| Formula | Space group | Method | Result | experimental value |
|---|---|---|---|---|
| LaCu2Si2 | I4/mmm | anisotropic Eliashberg theory in r²SCAN | Tc within anisotropic Migdal-Eliashberg theory at the r2SCAN level 0.0 K | - |
| LaBe2N2 | P4/mbm | DFT-r2SCAN | minimum optical vibrational frequency 114 cm^-1; frequency of the highest optical mode at q = 0 neglecting LO–TO splitting 1114 cm^-1; r.m.s. frequency √⟨ω²⟩ of the vibrational modes 579 cm^-1 | - |
| RhSb2 | Pa-3 | DFT-r2SCAN | mean atomic volume 22.2 Å³ per atom | RhSb2 (P21/c): volume 21.58 Å³/atom (diffraction) |
| CaYB4C4 | P4/m | DFT-PBEsol | density 3.60 g/cm^3; DOS at E_F 0.10 per eV per atom | - |
| Cl6PbSn2 | Pnma, #62 | r²SCAN+rVV10 | density 4.68 g/cm^3; energy above the convex hull of competing phases 4 meV per atom; cohesive energy E_c 3.29 eV/atom | - |
| lithium tetrathiophosphate | Cm, #8 | DFT-r2SCAN | magnetic moment 0.00 μ_B/atom | - |
| HfHg | P4/mmm | DFT-r2SCAN | density 15.21 g/cm^3; energy above the convex hull of competing phases 42 meV per atom; cohesive energy E_c 3.50 eV/atom; DOS at E_F 0.69 per eV per atom | - |
| F5LuMg | P212121, #19 | DFT-r2SCAN | static ε_r 9.2 | - |